Computed values

1. AuSScSe (#25): LDA (remark: doubtful: it includes the strain energy of another functional's geometry) E_f -1.08 eV atom⁻¹
2. Be2Zn2S3Se (P3m1): HSE06@PBE computed energy gap 3.13 eV
3. tantalum zirconium titanium silicide TaZrTi2Si4 (#6): PW91 mean density of states in a window of roughly ±0.2 eV centred on EF 0.451 states/eV per atom
4. lead cadmium telluride PbCdTe2 (#166), -0.5% (11-20) biaxial strain: PBEsol mean density of states in a window of roughly ±0.2 eV centred on EF 0.139 states/eV per atom, energy difference ΔE with respect to the unstrained lattice 0.420 meV/atom, average in-plane normal stress (+ tensile, − compressive) -0.390 GPa
5. KCo2Al9 intermetallic (#191): LDA (remark: without LO-TO splitting) maximum zone-center phonon frequency (no LO-TO splitting) 464 cm⁻¹
6. As4Cd2GeSn (#1): PET-OMat-S (machine-learned potential) E_f -0.06 eV atom⁻¹
7. hexagonal La2O3: RPBE computed energy gap 3.89 eV [experiment: band gap 6.0 eV]
8. barium lanthanum silver selenide Ba2LaAg5Se6 (#12): MACE-MPA-0 (machine-learned potential) average volume per atom 27.1 Å^3/atom
9. Al2PSb (P3m1): PBEsol average volume per atom 24.5 Å^3/atom
10. Mo2Rh3 (P-3m1), at 5 GPa: PBEsol ΔV/V -1.726 %
11. strontium tin bromide SrSnBr4 (#129), at p = 2 GPa: r2SCAN+rVV10 average volume per atom 28.8 Å^3/atom
12. Ge2Ni3RuSi2 (#6), -1% (001) biaxial strain: PBE mean density of states in a window of roughly ±0.2 eV centred on EF 0.277 states/eV per atom, energy difference ΔE with respect to the unstrained lattice 2.190 meV/atom, average in-plane normal stress (+ tensile, − compressive) -2.709 GPa
13. HfTiN2 (P-6m2): PET-OMat-S (machine-learned potential) K0 239 GPa
14. lead silicide Pb3Si (#115), with the lattice vectors of Sn3Si: RPBE mean density of states in a window of roughly ±0.2 eV centred on EF 0.197 states/eV per atom
15. CuZn (P4/mmm): PET-OMAD-S (machine-learned potential) E_f -0.11 eV atom⁻¹ [experiment: CuZn (Pm-3m): formation enthalpy -23.9 kJ/mol]
16. lithium magnesium hydride LiMgH2 (#123): r2SCAN density 1.163 g/cm³, mean nearest-neighbour distance 2.030 Å, cell length a 3.729 Å, ⟨dNN⟩ (Mg site, 4-fold coordination) 1.864 Å
17. Al3B5N8 (#25), at p = 3 GPa: rev-vdW-DF2 computed energy gap 2.89 eV
18. α-Ga2O3 (#167), -2.4% [11-20] uniaxial strain: PBEsol (remark: doubtful) direction-averaged hole mass mh (harmonic mean) 1.285 m₀
19. 1T-NbSe2 (P-3m1): GFN1-xTB (tight binding) lowest zone-center optical phonon frequency (negative if imaginary) 102.7 cm⁻¹
20. AuSn2 intermetallic (#225), with the lattice vectors of IrSn2: PBE mean density of states in a window of roughly ±0.2 eV centred on EF 0.468 states/eV per atom, mean carrier speed at the Fermi energy 9.889 10⁵ m/s
21. hafnium zirconium tin sulfide HfZrSn2S8 (#12), +1% [010] uniaxial strain: PBE average volume per atom 24.4 Å^3/atom
22. sodium nitride NaN3 (#12), at p = 6 GPa: PBEsol (remark: doubtful) direction-averaged hole mass mh (harmonic mean) 2.294 m₀
23. zinc cadmium telluride ZnCdTe2 (#160): PBEsol density 5.784 g/cm³, mean nearest-neighbour distance 2.679 Å, cell length a 4.436 Å, cell parameter along the c axis 21.89 Å, minimum Cd–neighbor distance d_min 2.776 Å
24. AsClTi (#156), +1% (0001) biaxial strain: PBE+D3(BJ) energy difference ΔE with respect to the unstrained lattice 0.972 meV/atom, average in-plane normal stress (+ tensile, − compressive) 1.210 GPa